First-principles data

formula, space group, system, expt., functional, remark, result
Bi2AlSbTe6, Pm, -, -, DFT (LDA), -, energy of formation -0.21 eV per atom
NbSiSe, "P4/nmm, tetragonal", -, -, rev-vdW-DF2, -, volume 18.3 Å³ per atom
BaTaO3, Pm-3m, -, -, PBEsol+SOC, -, density of states within about 0.2 eV of the Fermi level 0.227 states/eV per atom
MoWSe₄, "Cmm2, orthorhombic", -, -, PBEsol+DMFT, -, largest lasting moment of a d shell in the paramagnet 0.000 μB; largest instantaneous moment of a d shell 1.751 μB
ZrBa₂O₄, "I4/mmm, tetragonal", on the lattice of Ba2AlO4, -, DFT (r2SCAN), -, shear modulus (Hill average) 65.88 GPa; Young's modulus (Hill average) 179.8 GPa; elastic constant C11 444.6 GPa; elastic constant C12 136.9 GPa; elastic constant C13 127.5 GPa
Ba3Tl2P4, C2/c, -, -, hybrid DFT (HSE06), -, calculated band gap 1.27 eV
In₂PAs, "Pm, monoclinic", -, -, DFT (r2SCAN), -, mean electron mass 0.04 electron masses
Nb₆TiC₂N₅, "Imm2, orthorhombic", -, -, SevenNet-0 (machine-learned potential), -, energy of formation -0.93 eV per atom
PdSr₃Ba, "I4mm, tetragonal", -, -, DFT (r2SCAN), -, density of states within about 0.2 eV of the Fermi level 0.664 states/eV per atom; shear modulus (Hill average) 9.66 GPa; Young's modulus (Hill average) 23.75 GPa; elastic constant C11 32.46 GPa; elastic constant C12 10.15 GPa; elastic constant C13 7.51 GPa
Zn₃CdSe₃Te, "Imm2, orthorhombic", -, -, PET-MAD-S 1.6+D3(BJ) (machine-learned potential), -, energy of formation -0.73 eV per atom
Co₃Ti₅, "P4/mmm, tetragonal", at 12 GPa, -, DFT (r2SCAN), -, change in volume -7.067 %
Al₈P₇As, "Fmm2, orthorhombic", -, -, hybrid DFT (HSE06), -, calculated smallest direct gap 2.243 eV
CoAsO4, Pnc2, -, -, DFT (r2SCAN), -, mean electron mass 1.22 electron masses
Pd20AgAu3, I4/mmm, -, -, r²SCAN+SOC, -, density of states within about 0.4 eV of the Fermi level 1.367 states/eV per atom
GaInS₃, "P6₁, hexagonal", -4.5% uniaxial strain along [0001], -, hybrid DFT (HSE06), -, mean transverse strain 1.407 %
Y3ScIn4, Im-3m, -, -, PET-OMAD-S (machine-learned potential), -, shear modulus (Hill average) 21.56 GPa; Young's modulus (Hill average) 57.95 GPa; elastic constant C11 69.24 GPa; elastic constant C12 58.33 GPa; elastic constant C44 48.74 GPa; Poisson's ratio (Hill average) 0.344
NbPbS₃, "Pm3̄m, cubic", -, -, LDA+SOC, -, density of states within about 0.2 eV of the Fermi level 0.463 states/eV per atom
SmSb₂O₄Cl, "P4/mmm, tetragonal", -, -, hybrid DFT (HSE06), -, net moment 0.62 μB per atom
manganese diboride (MnB₂), "P6/mmm, hexagonal", on the lattice of NbB2, -, PBEsol+DMFT, -, largest lasting moment of a d shell in the paramagnet 2.880 μB; largest instantaneous moment of a d shell 3.242 μB
CrZn3, I4/mmm, -, -, hybrid DFT (HSE06), -, volume 15.2 Å³ per atom
Mn4Co3Fe, P4/mmm, -, -, DFT-PBEsol, without LO-TO splitting, top optical phonon 313 cm⁻¹
MnCr₅, "Cmmm, orthorhombic", -, -, DFT-PBEsol, doubtful, density of states within about 0.2 eV of the Fermi level 0.906 states/eV per atom; largest spin moment on one atom 0.452 μB
Ca₄N₂BrI, "R3̄m, rhombohedral", -, -, PET-MAD-S 1.6 (machine-learned potential), -, shear modulus (Hill average) 39.10 GPa; Young's modulus (Hill average) 94.94 GPa; elastic constant C11 120.7 GPa; elastic constant C12 35.32 GPa; elastic constant C13 21.38 GPa; elastic constant C33 104.0 GPa
Al₅In₂P₃As₄, "R3m, rhombohedral", at 3 GPa, -, DFT-PBEsol, -, calculated band gap 0.61 eV
BaB₂GeO₆, "R3̄, rhombohedral", -, -, DFT (r2SCAN), -, volume 11.7 Å³ per atom
Mn₂SiGe, "P2₁, monoclinic", -, "MnSi0.5Ge0.5 (alloy, B20 cubic chiral, P213): saturation moment per atom = 0.5 μB (high-field magnetization)", hybrid DFT (HSE06), -, net moment 1.21 μB per atom
InAg₂AsS₄, "C2, monoclinic", -, -, DFT-PBEsol, "doubtful: the cells may differ in a second way, such as a distortion that only some of them made, so their differences needn't come from the stated change", calculated band gap 1.01 eV
PbGeBr₄, "C2, monoclinic", -, -, DD-r²SCANH, -, calculated band gap 3.82 eV
Ga₂Co₄VMg, "P4/mmm, tetragonal", -, -, vdW-DF-cx, -, reflectance at 589 nm 59.02 %; refractive index at 589 nm 4.101; extinction coefficient at 589 nm 3.743; refractive index at 193 nm 1.695; extinction coefficient at 193 nm 1.948
gamma''-NbNi3, I4/mmm, +1.5% biaxial strain in the (001) plane, -, DFT (r2SCAN), -, "density of states within about 0.2 eV of the Fermi level 0.412 states/eV per atom; mean Fermi velocity 4.134 10⁵ m/s; energy relative to the unstrained cell 4.982 meV/atom; mean in-plane stress, positive in tension 4.457 GPa"
PbSnRh₆, "Cm, monoclinic", -, -, DFT (r2SCAN), -, density of states within about 0.4 eV of the Fermi level 1.062 states/eV per atom; energy relative to the Cmmm order -2.231 meV/atom
Br₃F, "Cmc2₁, orthorhombic", -, -, DFT (LDA), -, mean electron mass 0.91 electron masses